[PBE+D3(BJ)] ordered InTe0.5Se0.25S0.25 in P3m1, #156: volume per atom = 31 Å3/atom
[PET-OMat-S (machine-learned potential)] GaInO3 in R-3, #148, -0.8% uniaxial strain along [1-100]: volume per atom = 12 Å3/atom; vs experiment: unstrained GaInO3 (P63/mmc): volume 11.42 Å³/atom (diffraction)
[PBE] Sn2CuCo in P-6m2, #187: density of states N(E) averaged over approximately EF ± 0.2 eV = 0.772 states/eV per atom
[r2SCANh] Ga5InAs3P3 in P3m1, #156: calculated Eg = 1.2 eV
[PBE] WCu2S2Se2, ultrathin sheet, -1.6% biaxial strain in its plane: direction-averaged hole mass mh (harmonic mean) = 0.502 m_e
[LDA] LaHg2 in P6/mmm, -3% biaxial strain in the (0001) plane: density of states N(E) averaged over approximately EF ± 0.2 eV = 0.757 states/eV per atom, mean magnitude of the group velocity on the Fermi surface = 5.052 10⁵ m/s, average in-plane normal stress (+ tensile, − compressive) = -4.265 GPa
[r2SCAN+rVV10] hcp Ru in P63/mmc: density of states N(E) averaged over approximately EF ± 0.2 eV = 0.748 states/eV per atom, mean magnitude of the group velocity on the Fermi surface = 7.194 10⁵ m/s
[PBEsol] CuPt-ordered In0.5Al0.5P in R3m, #160, -2.4% biaxial strain in the (0001) plane: lattice constant a = 3.913 Å, c = 19.95 Å, crystallographic density Dx = 3.837 g/cm^3, ⟨dNN⟩ = 2.389 Å, minimum first-shell coordination distance d_min of Al = 2.350 Å, maximum first-shell bond length around aluminum = 2.383 Å
[PBEsol] CoCuOS in Cm, #8: crystallographic density Dx = 5.325 g/cm^3, ⟨dNN⟩ = 1.994 Å, lattice constant a = 5.651 Å, b = 3.246 Å, c = 6.104 Å, β angle of the conventional unit cell = 108.2 °
[PBEsol] Zn4LaCe in Imm2, #44, -1.5% biaxial strain in the (001) plane: magnetic moment per atom = 0.1 μB per atom
[WC] titanium diselenide, ultrathin sheet: density of states N(E) averaged over approximately EF ± 0.2 eV = 0.328 states/eV per atom
[PET-OMat-S (machine-learned potential)] WN in P63mc: volume per atom = 12 Å3/atom; vs experiment: WN (P-6m2): volume 10.23 Å³/atom (diffraction)
[r²SCAN] ordered Hf0.5Zr0.5O2 in P-4m2, #115: calculated Eg = 4.8 eV
[GFN1-xTB (tight binding)] silicon carbide in P3m1, #156, at 1 GPa (remark: doubtful: it relaxed to a cell whose proportions differ from the given one's by over 8%): volume per atom = 12 Å3/atom; vs experiment: SiC (27-layer polytype, R3m) at ambient pressure: volume 10.34 Å³/atom (diffraction)
[r²SCAN] Cu4Ag2GaSn in Amm2, +2% biaxial strain in the (010) plane, other dimensions held: ⟨dNN⟩ = 2.623 Å, minimum first-shell coordination distance d_min of Ag = 2.618 Å, maximum first-shell bond length around silver = 3.137 Å
[PBE] Cd3GaN in Pm-3m: polycrystalline Poisson's ratio ν (Hill average) = 0.408, longitudinal acoustic velocity (polycrystalline average) = 3.341 km/s, transverse acoustic velocity vT in polycrystalline form = 1.316 km/s, θD^el = 163.2 K
[PBE+D3(BJ)] WTaS4 in P-3m1, #164, +2.4% biaxial strain in the (0001) plane, other dimensions held: strain energy per atom = 17.44 meV atom⁻¹, average in-plane normal stress (+ tensile, − compressive) = 6.259 GPa
[PBE] In2Sc5N7 in I4/mmm, #139, at 9 GPa (remark: doubtful: the gap is so narrow that the bands may be crossed or inverted): calculated Eg^dir = 0.173 eV
[PBEsol] HfSc2SrO6 in Pmc2_1, #26 (remark: doubtful): direction-averaged hole mass mh (harmonic mean) = 1.623 m_e
[MACE-MPA-0 (machine-learned potential)] Ti8Si5Ge3 in C2/m, -3% biaxial strain in the (100) plane, other dimensions held (remark: doubtful): strain energy per atom = 31.27 meV atom⁻¹, average in-plane normal stress (+ tensile, − compressive) = -12.25 GPa
[PBE] NiTi3Si4 in Pm, #6, -0.75% uniaxial strain along [001]: volume per atom = 14 Å3/atom
[PBEsol] Ge3Si3N8 in P-6, +1.2% biaxial strain in the (0001) plane: strain energy per atom = 4.719 meV atom⁻¹, average in-plane normal stress (+ tensile, − compressive) = 5.469 GPa
[PBE] PbVCSn in Pmm2, #25: density of states N(E) averaged over approximately EF ± 0.2 eV = 0.637 states/eV per atom, mean magnitude of the group velocity on the Fermi surface = 2.910 10⁵ m/s
[revPBE] IrNi2Cu2 in R-3m: density of states N(E) averaged over approximately EF ± 0.2 eV = 1.141 states/eV per atom
[r²SCAN] Al4P2AsSb in Pmm2: lowest optical phonon frequency at Γ (imaginary shown as negative) = 76.55 cm⁻¹
[PBE] SnGeRhVTe6, ultrathin sheet (remark: doubtful): ionization potential (IP) = 4.8 eV
[vdW-DF2] ε-titanium hydride, +1.6% biaxial strain in the (001) plane, other dimensions held: lowest optical phonon frequency at Γ (imaginary shown as negative) = 908.3 cm⁻¹
[r²SCAN] ordered TaGe0.5Sn0.5 in P3m1, #156 (remark: doubtful: it includes the strain energy of another functional's geometry): formation energy per atom = 0.4 eV atom⁻¹
[HSE06@PBE] WMoTe4 in P-6m2, at 6 GPa: calculated Eg = 0.7 eV
[PBEsol] ordered NbWAs1.5P2.5 in Cm, #8: volume per atom = 16 Å3/atom
[PBEsol] NbP2 in C2/m: volume per atom = 16 Å3/atom
[PBE+D3(BJ)] VSnTe4 in P3m1, no spin: calculated Eg = 0.0 eV